[QSGW] rock-salt sodium chloride, (110) biaxial strain, ε = +2.4%: calculated bandgap energy = 9.2 eV; vs experiment: unstrained NaCl (Fm-3m): band gap 9.0 eV (approximate value)
[revTPSS] BiSbTe₂S in P2/m: calculated bandgap energy = 0.2 eV
[HSE06] KMgBiCl₆ in P312: calculated bandgap energy = 4.9 eV
[DD-PBE0] As₄SiS₈ in F4̄3m: calculated bandgap energy = 1.5 eV
[LDA] Nb₂PtNi in Cmmm: calculated bandgap energy = 0.0 eV
[PBEsol] In₅NP₂As₂ in R3m, (0001) biaxial strain, ε = -2.4%: calculated bandgap energy = 0.0 eV
[HSE06] Cu2InGaSe4 in I-4, -1% uniaxial strain along [110]: calculated bandgap energy = 1.1 eV
[HSE06] Mo4InC2As in P-6m2, on the lattice of V4InC2As: calculated bandgap energy = 0.0 eV
[HSE06] WTiSi2 in P21/m: calculated bandgap energy = 0.0 eV
[HSE06] BaPbWO₆ in P312, external pressure of 2 GPa: calculated bandgap energy = 2.7 eV
[HSE06] Sc₄PAsBiSb in P2/m: calculated bandgap energy = 0.0 eV
[PBEsol] YLuTi₂N₂O₄ in C2: calculated bandgap energy = 1.4 eV
[HSE06] LaAgCdSb₂ in P3m1: calculated bandgap energy = 0.5 eV
[r²SCAN+SOC] Hg₅SSeTe₃ in R3m, +1% strain applied along the [0001] axis (remark: doubtful: so small a gap may close between the k-points): calculated bandgap energy = 0.0 eV
[r²SCAN] Mg₂Sc₂Ni in I4/mmm, (001) biaxial strain, ε = -1%: calculated bandgap energy = 0.0 eV
[HSE06] Ta₃Nb₂Zn in P4/mmm: calculated bandgap energy = 0.0 eV
[PBEsol] CdZn₂In₂O₆ in R3m, +3% equibiaxial strain in (112̄0), other strain components zero: calculated bandgap energy = 0.3 eV
[HSE06] HfZr₂N in C2, -1% strain applied along the [100] axis: calculated bandgap energy = 0.0 eV
[HSEsol] Cu₂InBTe₂Se₂ in P1: calculated bandgap energy = 1.6 eV
[PBEsol0] Be2Zn3CdSe2Te4 in C2: calculated bandgap energy = 2.7 eV
[HSE06] ordered Ga₀.₂₅Al₀.₇₅Sb in Pmm2: calculated bandgap energy = 1.4 eV
[r²SCAN] LiIrSe₂ in R3̄m, (112̄0) biaxial strain, ε = +3%: calculated bandgap energy = 1.0 eV
[HSE06] Sc₄TiO₈ in C2/m, (010) biaxial strain, ε = +1.5%: calculated bandgap energy = 4.5 eV
[PBEsol] Al₂In₂PAsSb₂ in Fmm2, -2% strain applied along the [100] axis (remark: doubtful: the gap is so narrow that the bands may be crossed or inverted): calculated bandgap energy = 0.1 eV
[HSE06] SrAsH in P21/m: calculated bandgap energy = 1.2 eV
[HSE06] cubic rubidium hexabromotellurate: calculated bandgap energy = 2.7 eV; vs experiment: optical gap 2.0 eV (300 K, diffuse reflectance)
[PBEsol] MnFe2Ni in I4/mmm, +2% biaxial strain in the (001) plane, other dimensions held (remark: doubtful): calculated bandgap energy = 0.0 eV
[HSE06] NbPt₃ in Pm3̄m, (001) biaxial strain, ε = -0.5%: calculated bandgap energy = 0.0 eV
[HSE06] AlB2-type manganese diboride, uniaxial ε_[11̄00] = +1.5%, ε⊥ = 0: calculated bandgap energy = 0.0 eV; vs experiment: unstrained MnB2 (P6/mmm): band gap 0 eV (a metal, no gap)
[HSE06] zinc aluminum selenide in I4̄2m, (110) biaxial strain, ε = +1%: calculated bandgap energy = 2.9 eV; vs experiment: unstrained ZnAl2Se4 (I-4): band gap 3.52 eV (13 K, optical energy gap)
[HSE06+D3(BJ)] Sc2SnS4 in R-3m, on the lattice of Sc2GeS4: calculated bandgap energy = 0.0 eV
[DD-RSH-CAM] ordered AlP₀.₅Sb₀.₅ in Pmc2₁, external pressure of 2 GPa: calculated bandgap energy = 1.4 eV